Computed values

Formula  Symmetry  Case  expt.  Theory  Remark  Result
InGaSb<sub>2</sub>  C222, No. 21  -  -  DFT (PBEsol)  -  length of lattice vector a 3.165 Å; cell length b 23.69 Å; lattice parameter c 7.942 Å; volumetric mass density 7.163 g/cm3; mean distance to the closest neighbouring atom 2.876 Å; average nearest-neighbor distance around In (CN = 6) 3.040 Å
magnesium metagermanate  C2/m, No. 12  (100) surface plane, d<sub>slab</sub> = 5.3 Å  -  SevenNet-l3i5+D3(BJ) (machine-learned potential)  -  surface formation energy 0.96 J/m^2
alpha-zinc chloride  -  -  formation enthalpy -415.3 kJ/mol (α, 298 K)  PET-OMat-S (machine-learned potential)  -  formation energy from the elements -1.34 eV atom⁻¹
Ga<sub>2</sub>In<sub>3</sub>As<sub>5</sub>  R3m, No. 160  (11-20) surface plane, d<sub>slab</sub> = 8.4 Å  -  DFT-LDA  doubtful: it includes the strain energy of another functional's geometry  surface formation energy 0.65 J/m^2
Be<sub>3</sub>CdS<sub>3</sub>Se  R3m, No. 160  (11-20) surface plane, d<sub>slab</sub> = 3.6 Å  -  r2SCAN meta-GGA  -  E<sub>vac</sub> − E<sub>CBM</sub> 3.07 eV
PdNiAg<sub>2</sub>  Pmmm, No. 47  -  -  DFT (PBE)  -  frequency of the lowest Γ-point optical mode (negative values denote imaginary frequencies) 82.15 1/cm
SnBiSbTe<sub>4</sub>  -  neutral missing tellurium atom (next to 3 Sb and 3 Sn) in a sheet, cell size N<sub>atoms</sub> = 28  -  HSE06@PBE  doubtful  ionization potential 4.28 eV
CsRbSnBrCl5  Imm2  -  -  SevenNet-0 (machine-learned potential)  -  formation energy from the elements -1.56 eV atom⁻¹
Sr2ZrTiO6  I4/m  (100) surface, 8.4 Å film  -  DFT (PBEsol)  -  ionization potential 6.09 eV
In<sub>3</sub>PAs<sub>2</sub>  Imm2, No. 44  (100) surface plane, d<sub>slab</sub> = 6.4 Å  -  DFT (PBEsol)  -  ionization potential 5.01 eV
Al<sub>5</sub>B<sub>2</sub>P<sub>7</sub>  Cm, No. 8  neutral missing phosphorus atom (next to 2 B), cell size N<sub>atoms</sub> = 28  -  r2SCAN meta-GGA  -  net spin magnetization integrated over the cell 1.002 Bohr magnetons; highest spin magnetic moment among all atomic sites 0.161 Bohr magnetons
Nb2AsP  Imm2  -  -  PET-OMAD-S (machine-learned potential)  -  atomic volume 16.4 Å^3/atom
PtPdSi4  R-3m  (11-20) surface, 6.5 Å film  -  DFT (PBE)  -  mean distance to the closest neighbouring atom 2.499 Å; extent of the slab's atomic coordinates along the surface normal 4.472 Å; minimum distance between any two atoms 2.459 Å
Na<sub>2</sub>BrCl  P4/mmm, No. 123  neutral chlorine antisite on the bromine site, cell size N<sub>atoms</sub> = 32  -  HSE06@PBE  -  calculated largest energy gap near the Fermi level 5.756 eV; calculated HOMO-LUMO energy gap ΔE<sub>HL</sub> 5.756 eV
ZrTiSi<sub>2</sub>  Pmn2<sub>1</sub>, No. 31  (010) surface plane, d<sub>slab</sub> = 20.3 Å  -  r2SCAN meta-GGA  -  surface formation energy 2.54 J/m^2
InGaS<sub>2</sub>  -  two-dimensional crystal  -  DFT (PBEsol)  doubtful: it includes the strain energy of another functional's geometry  enthalpy of mixing from the two-dimensional end members InS and GaS of the same structure type 6.725 meV per atom
Pb<sub>7</sub>S<sub>6</sub>Se  C2/m, No. 12  (110) surface plane, d<sub>slab</sub> = 8.3 Å  -  r2SCAN meta-GGA  -  E<sub>vac</sub> − E<sub>CBM</sub> 3.43 eV
H<sub>2</sub>CdO<sub>2</sub>  P-3m1, No. 164  -  H2CdO2 (Cm): volume 9.85 Å³/atom (diffraction)  SevenNet-0+D3(BJ) (machine-learned potential)  -  atomic volume 10.1 Å^3/atom
boron nitride  P-6m2, No. 187  -  BN (F-43m): volume 5.91 Å³/atom (diffraction)  DFT-LDA  -  atomic volume 8.6 Å^3/atom
copper indium oxide  P3m1, No. 156  (11-20) surface plane, d<sub>slab</sub> = 6.9 Å  -  r²SCAN+SOC  -  vacuum work function 4.68 eV
Ta<sub>9</sub>Co<sub>2</sub>S<sub>6</sub>  P-62m, No. 189  -  -  r2SCAN meta-GGA  -  N(E) within ~0.4 eV of E<sub>F</sub> 0.478 states/eV per atom
GeSi<sub>2</sub>C<sub>2</sub>Sn  Cm, No. 8  -  -  DFT (PBEsol)  -  formation energy from the elements 0.31 eV atom⁻¹
MgPb3Se4  R-3m  neutral Mg vacancy, 32-atom cell, from the pure elements  -  DFT (PBE)  -  ΔE<sub>f</sub> 3.22 eV
SnGe  Fmmm, No. 69  -  -  DFT (PBE)  -  N(E) within ~0.4 eV of E<sub>F</sub> 0.417 states/eV per atom
InGaSSe  R3m, No. 160  two-dimensional crystal, layer count 3  -  PBE0@PBE  -  calculated electronic band gap 2.16 eV
HfZrMn<sub>4</sub>  P6<sub>3</sub>mc, No. 186  -  -  DFT (PBEsol)  -  formation energy from the elements -0.27 eV atom⁻¹
NbP  I41md  (110) surface, 5.9 Å film  -  rSCAN  -  vacuum work function 3.93 eV
TaNbO<sub>5</sub>  Pm, No. 6  neutral hydrogen in an interstitial position, supercell size: 28 atoms, reference: pure elements  -  PET-OMat-S (machine-learned potential)  -  ΔE<sub>f</sub> 2.40 eV
CaAgZn  C2/m  (001) surface, 5.3 Å film  -  DFT (PBEsol)  -  mean distance to the closest neighbouring atom 2.694 Å; extent of the slab's atomic coordinates along the surface normal 3.223 Å; minimum distance between any two atoms 2.521 Å
stishovite (silica)  P4<sub>2</sub>/mnm, No. 136  (100) surface plane, d<sub>slab</sub> = 18.9 Å  SiO2 (amorphous): electron affinity 0.9 eV (300 K, approximate)  DFT (PBEsol)  -  E<sub>vac</sub> − E<sub>CBM</sub> 3.82 eV
bismuth selenochloride  Pnma, No. 62  (001) surface plane, d<sub>slab</sub> = 15.6 Å  -  r2SCAN meta-GGA  doubtful: it includes the strain energy of another functional's geometry  surface formation energy 0.10 J/m^2
GaAl3O6  R-3  (11-20) surface, 9.7 Å film  -  DFT (PBEsol)  -  surface formation energy 1.75 J/m^2